DFT results

Calculations on Mn2PtSn in F-43m with hybrid DFT (HSE06) (remark: not the ground state) yield a volume per atom of 17.5 Å³/atom.

Calculations on CaIn3Al in I4mm (at 2 GPa) with DFT-PBEsol yield a volume per atom of 24.7 Å³/atom.

Calculations on rhombohedral LiNbO3 in R3c (-2% biaxial strain in the (0001) plane) with DFT (r2SCAN) yield a volume per atom of 10.3 Å³/atom. Experiment gives unstrained LiNbO3 (R3c) a volume of 10.62 Å³/atom (diffraction).

Calculations on Ti3Nb3Au2 in R32 with r2SCAN+rVV10 yield a volume per atom of 16.9 Å³/atom.

Calculations on Zr3TaC in Pm-3m with r2SCAN+SOC yield a volume per atom of 18.9 Å³/atom.

Calculations on TiPt2O6 in P-31m with PET-OMat-S (machine-learned potential) yield a volume per atom of 10.9 Å³/atom.

With r2SCAN+SOC, we obtain for TiW4 in R-3m a volume per atom of 15.8 Å³/atom.

With PET-MAD-S 1.6 (machine-learned potential), we obtain for Hg5S3Te2 in I-4m2 a volume per atom of 29.6 Å³/atom.